DFT results

ferroelectric LiNbO3 (R3c) (-1.5% uniaxial strain along [11-20]) was studied in PBE, where its volume equals 10.8 Å³ per atom. Experimentally, unstrained LiNbO3 (R3c) has a volume of 10.62 Å³/atom (diffraction).